{"compound": "ZnBeMgTe3", "space_group": "P3m1, #156", "method": "PET-MAD-S 1.6 (machine-learned potential)", "VRH shear modulus G [GPa]": 21.19, "polycrystalline Young's modulus (Hill) [GPa]": 54.76, "elastic modulus C11 [GPa]": 75.50, "elastic modulus C12 [GPa]": 27.45, "elastic modulus C13 [GPa]": 23.82, "elastic modulus C33 [GPa]": 94.55}
{"compound": "ordered SrAs0.25P2.75", "space_group": "P1, #1", "method": "DFT (r2SCAN)", "remark": "without LO-TO splitting", "highest optical phonon frequency at Γ [cm^-1]": 472}
{"compound": "InCu4Mg", "space_group": "F-43m, #216", "method": "PET-OMat-S (machine-learned potential)", "E_form [eV/atom]": -0.1}
{"compound": "ilmenite-type calcium tin oxide", "system": "-1% biaxial strain in the (0001) plane", "method": "DFT-LDA", "average volume per atom [Å³ per atom]": 13, "measured": "unstrained CaSnO3 (R-3): volume = 13.29 Å³/atom (diffraction)"}